beta-beryllium oxide
functional: HSE06
calculated smallest direct gap: 9.137 eV
experiment: BeO (wurtzite, P63mc): band gap = 10.6 eV

germanium dioxide (I-4m2, #119)
functional: HSEsol
calculated band gap: 5.73 eV
experiment: GeO2 (amorphous): optical gap = 5.63 eV

Sn5Si7 (P3m1)
functional: PET-OMAD-S (machine-learned potential)
formation energy: 0.17 eV/atom

ZrTiCu (Imma)
functional: revTPSS
density of states within about 0.2 eV of the Fermi level: 1.578 states/eV per atom